First-principles data

Calculations on AlBNAs [P3m1, no. 156] (lattice parameters set to AlBNP values) with rev-vdW-DF2 yield an average nearest-neighbor distance ⟨d_NN⟩ of 2.039 Å and an average distance from the As site to its 9 nearest neighbors of 2.675 Å.

Calculations on CaPbO2 [Pmma, no. 51] with DFT (PBEsol) yield an average volume per atom of 15.9 A^3/atom.

Calculations on selenium disulfide [C2, no. 5] ((010) in-plane biaxial strain of -2%) with GW (G0W0@PBE) yield a calculated bandgap of 2.02 eV.

With DFT (PBE), we obtain for LuSr2VO6 [P4/mmm] a calculated bandgap of 0.00 eV.

With PET-MAD-S 1.6 (machine-learned potential), we obtain for molybdenum trioxide [Pm-3m, no. 221] an average volume per atom of 13.6 A^3/atom. Measurements on MoO3 (Pnma) find a volume of 12.69 Å³/atom (diffraction).

With PBE+D3(BJ), we obtain for zinc chloride [Ibam, no. 72] a mass density of 2.912 g/cc, an average nearest-neighbor distance ⟨d_NN⟩ of 2.299 Å, a lattice parameter a of 5.215 Å, a unit-cell parameter c of 6.085 Å and an average distance from the Zn site to its 4 nearest neighbors of 2.299 Å. When ZnCl2 (tetragonal) is measured, the density is 2.91 g/cm³ (298 K).

With DFT (PBEsol), we obtain for MnCd3O4 [Pm-3m, no. 221] (remark: not the ground state) a DOS at E_F of 0.114 states/eV per atom, a DOS spin polarization near E_F of 85.26 % and a highest spin moment of any atom of 4.939 μ_B.

Calculations on ordered MoS1.5Se0.5 [C2/m, no. 12] ((100) in-plane biaxial strain of +0.8%) with PBE+D3(BJ) yield a calculated bandgap of 0.68 eV. Measurements on MoS1.5Se0.5 (alloy, P63/mmc) find an optical gap of 1.79 eV (1 layer, photoluminescence).

Calculations on Na2TaNbO6 [R3, no. 146] (+1.5% shear, axes [1-100] and [0001]) with PBE0@PBE (remark: doubtful: the k-points may have missed a band edge, or a crossing of bands) yield a calculated bandgap of 7.02 eV.

With DFT (PBE), we obtain for Pd2Ni2SiGe3 [Pm, no. 6] an average volume per atom of 14.8 A^3/atom.

With optB88-vdW, we obtain for TaNb2Ru9 [P4/mmm] (-2.4% uniaxial strain along [110]) an average DOS within approximately ±0.4 eV of the Fermi level of 1.095 states/eV per atom.

Calculations on IrCoNiAl3 [P4mm, no. 99] (lattice parameters set to IrPtNiAl3 values) with DFT (PBEsol) yield a ρλ perpendicular to the c-axis of 13.96 10⁻¹⁶ Ω m² and a ρλ along the c-axis of 9.976 10⁻¹⁶ Ω m².

With MACE-MPA-0 (machine-learned potential), we obtain for Mg2H2GeO5 [Imm2] (+3% shear strain between [010] and [001]) an E(ε) − E(0) of 0.443 meV atom⁻¹ and a shear stress of 0.372 GPa.

With bond-order (force field), we obtain for Cd2ZnTe3 [Cmc21] (+2% biaxial strain in the (010) plane) an E(ε) − E(0) of 5.792 meV atom⁻¹ and a mean in-plane stress (negative in compression) of 1.444 GPa.

Calculations on Cr2HfZrN4 [Cmmm, no. 65] ((001) in-plane biaxial strain of -3%) with DFT (PBE) yield a distance from zirconium to the furthest atom in its first coordination sphere of 2.218 Å and an out-of-plane strain ε_⊥ for the (001) orientation of 1.770 %.

Calculations on Ga2B2N3P [Pmm2, no. 25] (pressurized to 6 GPa) with vdW-DF-cx yield a calculated bandgap of 0.00 eV.